First-principles data

Formula & Space group & Case & experiment & Functional & Remark & Result \\
\hline
AuCuO2 & R-3m & - & - & DFT-LDA & - & DOS near E$_F$ (about ±0.2 eV) 0.489 states/eV per atom; average band velocity magnitude at E$_F$ 3.326 10⁵ m/s \\
RaAs$_2$O$_6$ & No. 162 & - & - & DFT (PBEsol) & - & directionally averaged hole effective mass (harmonic mean) 2.125 m₀ \\
MnC18N5H16O4 & No. 2 & +1.5% uniaxial deformation along [001] & unstrained MnC18N5H16O4 (P-1): volume = 9.96 Å³/atom (296 K, diffraction) & rVV10 & doubtful: the cell isn't fully relaxed & volume 9.6 Å³/atom \\
C10HgMn2O10 & P-1 & at 3 GPa & - & rVV10 & - & average electron effective mass 2.26 m₀ \\